Within DFT-r2SCAN, a neutral C interstitial defect in CuAl7 (#10) (aluminum-rich, 32 atoms/cell) (remark: doubtful: it includes the strain energy of another functional's geometry) is found to have a formation energy of 1.35 eV.

A neutral W-site vacancy in MoW2N3 (#155) (supercell of 24 atoms) was studied in DFT-r2SCAN, where its density of states within about 0.4 eV of the Fermi level equals 0.425 states/eV per atom.

Within DFT-PBE, the (001) surface of CdAs (Pbca) (4.1 Å film) is found to have an ionization potential of 4.58 eV.

Within DFT-PBEsol, a neutral Mo vacancy (site 1 of 2) in TaMoN2 (P3m1) (32-atom cell, from the pure elements) is found to have a formation energy of 1.84 eV.

A Sb dopant on a Hf site in 1T-hafnium disulfide ((0001)-oriented, in-plane biaxial strain of +3%, 1 of 9 sites doped) was studied in DFT (LDA) (remark: doubtful: it includes the strain energy of another functional's geometry), where its substitution energy equals 4.36 eV.

Li3Al2GaO6 (#12) was studied in DFT-PBEsol, where its mean electronic relative permittivity equals 3.317 and its long-wavelength refractive index (mean over directions) equals 1.821.

cubic barium stannate (#221) was studied in DFT-PBE, where its volume equals 14.5 Å³ per atom. Experimentally, it has a volume of 13.87 Å³/atom (diffraction).

EuMnCoAs2 (#119) was studied in DFT-PBEsol, where its volume equals 16.3 Å³ per atom.

Within r2SCAN+rVV10, MnNiCl2Br2 (C2/m) is found to have a largest spin moment on one atom of 4.445 μB.

Within DFT-PBEsol, an Au dopant on a Mg site in η-MgZn2 (substituted fraction x = 1/12) (remark: doubtful) is found to have a substitution energy of -0.04 eV.

Within DFT-PBEsol, a two-dimensional structure of ZrSn3Se8 is found to have a calculated band gap of 0.19 eV.

Within DFT-HSE06, a (001)-oriented surface of rock-salt tin selenide (#225) (t_film = 6.0 Å) is found to have an ionization potential of 4.58 eV. Experiment gives SnSe (orthorhombic (GeS-type, Pnma)) an ionisation energy of 4.92 eV ((100) face, XPS secondary cut-off).

Within r2SCAN+D3(BJ), a two-dimensional structure of MoSSe (#62) (N = 4 layers) is found to have a cleavage energy of 0.45 J/m².

A neutral O interstitial defect in InGaPSb (#156) (supercell of 36 atoms) was studied in DFT-PBEsol, where its density of states within about 0.4 eV of the Fermi level equals 0.161 states/eV per atom.

A (010)-oriented surface of Al2GaAs3 (#44) (t_film = 6.1 Å) was studied in HSE06@PBE, where its ionization potential equals 5.58 eV.

Within r2SCAN+rVV10, a (010)-oriented surface of LiCoF4 (#14) (t_film = 9.6 Å) (remark: not the ground state) is found to have a net magnetic moment of 0.67 μB per atom.